Calculated properties

At the PET-OMat-S (machine-learned potential) level, Nowotny–Juza LiZnAs shows a cell volume per atom of 17.7 A^3/atom.

Experiment gives K2PtF6 (P-3m1) a volume of 14.81 Å³/atom (diffraction). According to GGA-PBE, K2PtF6 [P-3m1] has a cell volume per atom of 15.9 A^3/atom.

At the r²SCAN level, ordered Si0.5Ge0.5C [P-4m2] shows a cell volume per atom of 11.2 A^3/atom.

According to PET-MAD-S 1.6+D3(BJ) (machine-learned potential), MoSSe [P-3m1] has a cell volume per atom of 19.2 A^3/atom.